crystal; space group; case; measured; functional; result
ordered Hf0.25Zr0.75O2; I-42m; -; -; M06-SX; ΔE_mix vs. P42/nmc HfO2 and P42/nmc ZrO2 0.580 meV/atom
Ga3AlN4; Cm; -; Ga3AlN4 (alloy, P63mc): band gap 3.95 eV (film, 106 nm, 300 K, spectroscopic ellipsometry); PBE0@PBE; theoretical band-gap energy 4.4 eV
VRu2Zn; Fm-3m; neutral antisite Zn on the vanadium sublattice, relative to the pure elements, supercell of 32 atoms; -; PET-MAD-S 1.6 (machine-learned potential); formation energy E_f 2.2 eV
PbSnSe2 (100); P4/nmm; thickness t = 8.5 Å; -; mBEEF; E_vac − E_VBM 4.7 eV
Y2Si2O7 (YDS); P2_1/m; substitutional W on the Y site, on 1 of 8 sublattice sites; -; r²SCAN; total magnetic moment per cell 3 μB
Ag2HgSiS3Te; Cm; (010) surface, 4.0 Å film; -; HSE06; "mean nearest-neighbor separation 2.338 angstrom; slab thickness d between the centres of the outermost atoms 3.480 angstrom; min. internuclear distance 2.132 angstrom"
MoTlOCl4; C2; two-dimensional (2D) nanosheet, 2 monolayers; -; HSE12s; electron affinity 5.4 eV
La2AsTe; R-3m; (10-10) surface, 11.4 Å film; -; HSE12; theoretical band-gap energy 0.0 eV